| Formula | Space group | Case | Functional | Remark | Result | expt. |
|---|---|---|---|---|---|---|
| ScSbSe3 | - | isolated sheet | PBEsol+SOC | - | hole mass (harmonic mean over directions) 0.378 m_e | - |
| rhombohedral TiGaO3 | R3c | - | DFT (LDA) | - | energy of formation -2.60 eV/atom | - |
| tetragonal CuZn5O6 | P-4m2 | - | DFT (PBE) | - | density 5.470 g/cm³; mean distance to the nearest neighbour 1.997 Å; lattice constant a 3.264 Å; lattice constant c 13.86 Å; mean distance from the Cu site to its 4 nearest neighbours 1.991 Å | - |
| cubic W3Al | Pm-3n | - | DFT (PBEsol) | - | lowest optical phonon at the zone centre (negative if imaginary) 126.2 cm⁻¹ | - |
| orthorhombic chromium monoboride | Pnma | - | DFT (LDA) | - | volume 8.0 Å³/atom | CrB (Cmcm): volume 8.50 Å³/atom (diffraction) |
| rhombohedral Hf2Zr2TiN5 | R-3m | -1% (0001) biaxial strain | DFT (PBEsol) | - | strain normal to the (0001) plane 0.817 % | - |
| orthorhombic TaRuIrCo | Pmmm | [100] axis strained uniaxially by -1.6% | DFT (LDA) | - | volume 13.3 Å³/atom | - |
| hexagonal MoSeTe | P-6m2 | - | DFT (PBE) | doubtful | hole mass (harmonic mean over directions) 0.984 m_e | - |
| dhcp aluminum | - | - | DFT (PBEsol) | without LO-TO splitting | top optical phonon 323 cm-1 | - |
| cubic PbCaFeTaO6 | F-43m | at a pressure of 3 GPa | DFT (PBE) | - | calculated band gap 0.00 eV | - |
| ZrW2MoN4 | P2/m | +0.8% uniaxial strain along [100] | SevenNet-0 (machine-learned potential) | - | volume 10.6 Å³/atom | - |
| orthorhombic BaVO2S | Pmm2 | [010] axis strained uniaxially by +0.75% | DFT (PBEsol) | - | volume 17.0 Å³/atom | - |
| Mo4SeTe7 | P3m1 | +1.5% biaxial strain in the (0001) plane | DFT (PBE) | doubtful: the gap is so narrow that the bands may be inverted | hole mass (harmonic mean over directions) 1.215 m_e | - |
| beta-tin(IV) nitride | - | - | DFT (PBEsol) | - | lowest optical phonon at the zone centre (negative if imaginary) 28.58 cm⁻¹ | - |
| monoclinic Hf2VS6 | C2/m | +1.2% (010) biaxial strain | PBE+D3(BJ) | - | net moment 0.11 μB/atom | - |
| tetragonal Fe3Co2Ni | P4/mmm | +3% [001] uniaxial strain, lateral dimensions fixed | DFT (PBE) | doubtful: the average over energy may be far from the value at the Fermi level itself, and can even change the other way | density of states within about 0.2 eV of the Fermi level 1.037 states/eV per atom; spin polarisation near the Fermi level -72.55 % | - |
| rhombohedral CaAl2HfO6 | R32 | at a pressure of 5 GPa | DFT (r2SCAN) | - | volume 9.5 Å³/atom | - |
| alpha-titanium nitride bromide | Pmmn | - | WC | doubtful | mean electron mass 0.27 m_e | - |
| trigonal CSi5 | P3m1 | - | PET-OMat-S (machine-learned potential) | - | elastic constant C44 58.62 GPa; Poisson's ratio (Hill average) 0.244; Vickers hardness (empirical estimate) 9.218 GPa; longitudinal speed of sound in a polycrystal 8.486 km/s; transverse speed of sound in a polycrystal 4.939 km/s; elastic Debye temperature 636.2 K | - |
| WMoTe4 | P-6m2 | - | rev-vdW-DF2 | - | lowest optical phonon at the zone centre (negative if imaginary) 24.12 cm⁻¹ | - |
| rhombohedral Ru2Co4InAl | R-3m | - | DFT (LDA) | - | density of states within about 0.2 eV of the Fermi level 1.050 states/eV per atom; spin polarisation near the Fermi level -36.17 %; largest spin moment on one atom 1.427 μB | - |
| orthorhombic CaSrZr2O6 | Amm2 | - | DFT (PBE) | doubtful | hole mass (harmonic mean over directions) 1.711 m_e | - |
| orthorhombic tungsten(VI) oxide | Cmcm | - | PBE+D3(BJ) | - | volume 16.3 Å³/atom | WO3 (P21/c): volume 13.24 Å³/atom (diffraction) |
| rhombohedral Mg2SnSiO6 | R3 | [0001] axis strained uniaxially by +3% | DFT (LDA) | doubtful | hole mass (harmonic mean over directions) 2.019 m_e | - |